Crystal	Space group	Case	Method	Remark	Result	measured
Al2O6SrTi	R32	-	MACE-MPA-0+D3(BJ) (machine-learned potential)	-	lowest ω_opt(Γ) (< 0 if imaginary) -351.1 cm^-1	-
cubic BaZrO3	Pm-3m	started as Amm2	GGA-PBEsol	-	calculated electronic band gap 3.17 eV	band gap 5.3 eV (cubic perovskite)
α-SiZr	-	-	r²SCAN	-	DOS within ~0.4 eV of E_F 0.281 states/eV per atom	-
Cu2GaO4Sc	P-31m	-	GGA-PBEsol	-	mean atomic volume 11.7 A^3/atom	-
GaO6Y3	R3	-	SevenNet-0 (machine-learned potential)	-	formation enthalpy -3.08 eV per atom	-
GePt4Si3	Pm	-3.6% biaxial strain parallel to (100), zero out-of-plane strain	PW91+SOC	-	DOS within ~0.2 eV of E_F 0.248 states/eV per atom	-
AgPd2Ru	Fm-3m	-	r²SCAN	doubtful: it includes the strain energy of another functional's geometry	formation enthalpy 0.29 eV per atom	-
AgCl4In	C2/m	-	PBE+D3(BJ)	-	calculated electronic band gap 1.80 eV	-
CuO2Pb	P4mm	3 GPa	PET-MAD-S 1.6 (machine-learned potential)	-	mean atomic volume 14.2 A^3/atom	-
GeS4Si	I-4	uniaxially strained by +3.6% along [110]	GGA-PBE	doubtful	hole effective mass m_h* harmonically averaged over directions 1.431 m_0	-
Li2NbO6Ta	R-3	-	HSE06	-	calculated electronic band gap 4.20 eV	-
Ge11Sn	Cm	-	PET-OMAD-S (machine-learned potential)	without LO-TO splitting	maximum zone-center phonon frequency (no LO-TO splitting) 278 cm^-1	-
HfMoS4	P-6m2	-	r2SCAN+D3(BJ)	-	density 5.602 g/cm^3; mean nearest-neighbour distance 2.477 Å; cell parameter a 3.346 Å; length of lattice vector c 12.31 Å; ⟨d_NN⟩ (Hf site, 6-fold coordination) 2.508 Å	-
Cl2NbS2	C2/m	uniaxially strained by -2.4% along [100]	r2SCAN+D3(BJ)	-	cell parameter a 6.098 Å; b lattice parameter 11.19 Å; length of lattice vector c 6.621 Å; density 3.575 g/cm^3; mean nearest-neighbour distance 2.316 Å; shortest S–neighbor distance in the first coordination shell 2.000 Å	Cl2NbS2 (C2/m): a = 6.278, b = 11.091, c = 6.693 Å (crystal structure determination, on the paper's own axes); unstrained Cl2NbS2 (monoclinic, C2/m): density 3.45 g/cm³ (X-ray density)
NbS2Se2W	P3m1	-	MACE-MPA-0 (machine-learned potential)	doubtful: it includes the strain energy of another functional's geometry	formation enthalpy -0.76 eV per atom	-
ferberite (FeO4W)	-	-	GGA-PBEsol	-	net magnetization 0.67 μ_B/atom	-